Q: What does vdW-DF-cx give for Mo3Pt5 (Pbam, No. 55) (remark: doubtful: it includes the strain energy of another functional's geometry)?
A: The energy relative to the P4/mmm structure is 95.46 meV/atom.

Q: What does DFT-PBEsol give for LuNi2Ge2 (I4/mmm, No. 139)?
A: The density is 9.581 g/cm³, the mean distance to the nearest neighbour is 2.462 Å, the lattice constant a is 3.949 Å, the lattice constant c is 9.728 Å and the mean distance from the Lu site to its 16 nearest neighbours is 3.090 Å.

Q: What does DFT-r2SCAN give for CrPt4Zn (P4/mmm) (remark: not the ground state)?
A: The density of states within about 0.2 eV of the Fermi level is 0.523 states/eV per atom, the spin polarisation near the Fermi level is 31.96 % and the largest spin moment on one atom is 2.495 μB.

Q: What does vdW-DF2 give for Ti2NbHfSi4 (Pmmm, No. 47) (at the lattice parameters of Ti2NbVSi4)?
A: The density of states within about 0.2 eV of the Fermi level is 0.579 states/eV per atom.

Q: What does r2SCAN+SOC give for Li2HgBr4 (Aem2)?
A: The energy relative to the I-42m order is 16.73 meV/atom.

Q: What does DFT (LDA) give for In3AsS3 (Cm) (-1.5% biaxial strain in the (010) plane)?
A: The calculated band gap is 0.2 eV.

Task: estimate the PBEsol+DMFT result for La2NiCuGe2 (P-6m2) (-1% biaxial strain in the (0001) plane).
Answer: largest lasting moment of a d shell in the paramagnet 0.058 μB, largest instantaneous moment of a d shell 1.022 μB and mass enhancement of the quasiparticles 1.104

Experiment gives unstrained Cs2PtF6 (P-3m1) a refractive index of 1.542 (powder, at 589 nm, along c, grain immersion in white light).
Q: What does DFT-PBEsol give for Cs2PtF6 (Fm-3m, No. 225) (at the lattice parameters of Cs2NiF6)?
A: The lowest optical phonon at the zone centre (negative if imaginary) is 64.15 cm⁻¹, the mean electronic relative permittivity is 2.417, the long-wavelength refractive index (mean over directions) is 1.555 and the birefringence (extraordinary less ordinary index) is 0.000.

Q: What does r2SCAN+D3(BJ) give for GaAl2B2As5 (R3m, No. 160)?
A: The volume is 19 Å³/atom.

Measurements on HgCr2O4 (Fd-3m) find an ordered moment of 1.74 μB (for Cr, assuming a single magnetic phase, at a low temperature, by neutron diffraction, on a polycrystal).
Q: What does DFT-r2SCAN give for HgCr2O4 (I41/amd)?
A: The largest spin moment on one atom is 2.432 μB.

Task: estimate the AM05 result for ordered Ti2GaSn2.5Ge0.5 (Cm, No. 8) (remark: doubtful: it includes the strain energy of another functional's geometry).
Answer: formation energy -0.3 eV/atom

Q: What does LAK give for InAl3PBi3 (Pmm2, No. 25)?
A: The density of states within about 0.2 eV of the Fermi level is 0.018 states/eV per atom.